InGa2AlAs4 (indium gallium aluminum arsenide) (P-4m2, no. 115)
functional: PET-OMAD-S+D3(BJ) (machine-learned potential)
lowest Γ-point phonon frequency excluding acoustic modes (imaginary reported as negative): 45.97 cm-1

In2GeSiO7 (Cm, no. 8), (010) biaxial strain, ε∥ = +2%, ε⊥ = 0
functional: DFT-PBEsol
strain energy per atom: 9.296 meV atom⁻¹
⟨σ∥⟩ (tension positive): 5.880 GPa

AuGaSi (gold gallium silicide) (F-43m, no. 216)
functional: DFT-PBE
volume per atom: 19.1 Å³/atom

intermetallic GaAlBi2 (Pmc21, no. 26)
functional: DFT-PBEsol
volume per atom: 31.8 Å³/atom

Ba7CaZr8O24 (barium calcium zirconium oxide) (Pm-3m, no. 221)
functional: DFT-PBEsol
theoretical lowest direct bandgap: 3.070 eV

ZrTi3S4Se4 (P3m1, no. 156)
functional: DFT-PBEsol
remark: doubtful: it includes the strain energy of another functional's geometry
E_form: -1.27 eV per atom

Ba2YNbO6 (Fm-3m)
functional: LAK
remark: doubtful
hole conductivity effective mass (directional harmonic mean): 1.485 mₑ

WS2 (tungsten sulfide), 2D slab, biaxial in-plane strain ε = -2%
functional: DFT-PBEsol
lowest Γ-point phonon frequency excluding acoustic modes (imaginary reported as negative): 298.8 cm-1

Ge3Si (C2/m, no. 12), under biaxial strain of -3% in the (001) plane
functional: GFN1-xTB (tight binding)
remark: without LO-TO splitting
top zone-centre optical mode: 461 cm-1

intermetallic BaHg (Pm-3m, no. 221)
functional: PBE+D3
volume per atom: 35.7 Å³/atom

PtCoGeSi (P21)
functional: PET-OMat-S (machine-learned potential)
K0: 157 GPa

HgO (mercury oxide) (F-43m, no. 216)
functional: WC
volume per atom: 17.7 Å³/atom
experimental value: HgO (Imm2): volume = 16.13 Å³/atom (diffraction)